Calculated properties

compound, symmetry, system, method, volume [Å³ per atom], experiment
HfZr₂Cu, P4/mmm, -, DFT (PBEsol), 19.3, -
ZrTaGa, P4/nmm, -, r2SCAN meta-GGA, 19.0, -
KSrPdAg, Amm2, -, r2SCAN meta-GGA, 30.2, -
LaAuSi₂, R3̄m, -, r2SCAN meta-GGA, 20.7, -
AuCu, P2₁3, -, r2SCAN meta-GGA, 14.9, AuCu (P4/mmm): volume = 14.39 Å³/atom (diffraction)
ordered Pd₅Zn₀.₅Cd₀.₅, C2/m, -, DFT (PBEsol), 14.7, -
SrCaCuGa, Amm2, -, AM05, 27.1, -
NbRh₃Ga₂, P4/mmm, -, HSE06 hybrid DFT, 14.1, -
aluminum tantalate, Cmmm, -, MACE-MPA-0 (machine-learned potential), 10.6, AlTaO4 (C2/m): volume = 11.73 Å³/atom (diffraction)
ScInS₂, R3m, biaxially strained by -3.6% in the (0001) plane, r2SCAN+rVV10, 21.1, -
LaScTa₂O₈, C2, biaxially strained by -3% in the (100) plane, r2SCAN+SOC, 12.0, -
TiMo₂B₄, Immm, -, HSE06 hybrid DFT, 9.4, -
SnMgTe₂, P3m1, -, DFT-LDA, 32.3, -
ZnInAsSe, R3m, -, HSE06 hybrid DFT, 26.1, -
Pt2Cu5Ni, I4/mmm, -2% biaxial strain in the (100) plane, r2SCAN+SOC, 12.1, -
nickel perrhenate, P3̄m1, -, rVV10, 15.5, -
SrMg₂Sn₂, I4/mmm, -, MACE-MPA-0 (machine-learned potential), 28.2, -
SnPbO₃, R3, -, SevenNet-0 (machine-learned potential), 19.2, SnPbO3 (Fd-3m): volume = 15.39 Å³/atom (diffraction)
molybdenum(III) oxide, R3̄c, -, HSE12s, 10.1, -
Mo2CoB2, Immm, -, r2SCAN+rVV10, 10.1, -
CuGa2AsS2, I-4m2, -, HISS, 19.9, -
La₂CuSi, Amm2, -, DFT (PBEsol), 24.1, -
Ca₆AgAuAl₄, I4/mmm, -, HSEsol, 24.7, -
ZrRu₂Si₂, I4/mmm, -, DFT (PBEsol), 15.3, -